Calculated properties

crystal  symmetry  system  theory  calculated lowest direct band-gap energy E_dir [eV]  experimental value
cubic CABB  -  under 2 GPa pressure  HSE03  3.051  Cs2AgBiBr6 (Fm-3m): smallest direct gap = 2.5 eV (film, optical absorption)
monoclinic Ga2S2Te  Cc  -  hybrid DFT (HSE06)  2.677  -
BaSr2ZnSi2O8  P-3m1  -2.25% biaxial strain in the (11-20) plane, other dimensions held  DD-r2SCANH  8.542  -
rhombohedral SrMg2As2O8  R-3  -  DFT (PBEsol)  3.537  -
monoclinic SnGeSi6  Pm  applied [100]–[001] shear of +2.25%  LC-ωPBE  4.898  -
tetradymite (Bi2Te2S)  -  -1% strain applied along the [11-20] axis  hybrid DFT (HSE06)  0.783  unstrained Bi2Te2S (R-3m): band gap = 0.22 eV (polycrystal, from the Seebeck coefficient against temperature)
rhombohedral CaB2SiO6  R-3  -  DD-PBE0  9.759  -
trigonal BaMgAg2V2O8  P-3  -  mBJ  3.209  -
InTaO4  C2/m  +0.75% uniaxial strain along [010]  RS-DDH  6.510  -
orthorhombic SnO2 (stannic oxide)  Ama2  -  DFT (LDA)  2.297  SnO2 (tetragonal, P42/mnm): band gap = 3.6 eV
tetragonal HfZrGe2O8  I-4m2  -1.5% (100) biaxial strain  ωB97X  11.77  -
SrMg2As2  P-3m1  +1.5% uniaxial strain along [0001]  vdW-DF-cx  1.598  -